Computed values

Formula  Space group  Case  Functional  Remark  Result  lab value
LaLuAl2O6  R3, No. 146  +1% biaxial strain in the (0001) plane, other dimensions held  DFT (PBE)  doubtful  electron effective mass 7.62 m_e  -
β-mercury(I) molybdate  -  +0.8% uniaxial strain along [001]  rev-vdW-DF2  -  calculated smallest direct gap 1.829 eV  -
scandium orthoaluminate (ScAlO3)  R3c, No. 161  -  rigid-ion Morse (force field)  -  bulk modulus 211 GPa  ScAlO3 (Pnma): bulk modulus 218 GPa (isothermal equation of state from diffraction to 5.2 GPa)
MgZn3O4  P3m1, No. 156  -2% uniaxial strain along [0001]  PET-MAD-S 1.6 (machine-learned potential)  -  energy relative to the unstrained cell 1.806 meV/atom; uniaxial stress, positive in tension -2.369 GPa  -
InAlN2  P-6m2, No. 187  on the lattice of ScAlN2  DFT (r2SCAN)  -  calculated smallest direct gap 2.276 eV  Al0.5In0.5N (alloy, wurtzite, P63mc): optical gap 2.56 eV (film, sputtered on sapphire, degenerate n-type 10^20-10^21 cm-3, Burstein-Moss shifted)
W2Mo2S7Se  -  sheet, +1% biaxial strain in its plane  GFN1-xTB (tight binding)  -  hole mass (harmonic mean over directions) 1.132 m_e; energy relative to the unstrained cell 2.264 meV/atom; mean in-plane stress, positive in tension 1.161 N/m  -
NbTi3O8  P2/m, No. 10  +1% biaxial strain in the (010) plane  vdW-DF-cx  -  energy relative to the unstrained cell 2.274 meV/atom; mean in-plane stress, positive in tension 3.772 GPa  -
SiGe5  I-4m2, No. 119  at 4.5 GPa  DFT (PBEsol)  -  lowest optical phonon at the zone centre (negative if imaginary) 64.81 cm⁻¹  -